Q: What does PBEsol give for a neutral In vacancy in In4Sb3P [P-43m] (32-atom cell) (remark: doubtful)?
A: The net spin moment of the cell is 0.003 μB and the largest spin moment on one atom is 0.000 μB.

Task: estimate the MACE-MPA-0 (machine-learned potential) result for Heusler TiFe2Sn [Fm-3m].
Answer: volume 14 Å³/atom
Experiment gives it a volume of 14.01 Å³/atom (diffraction).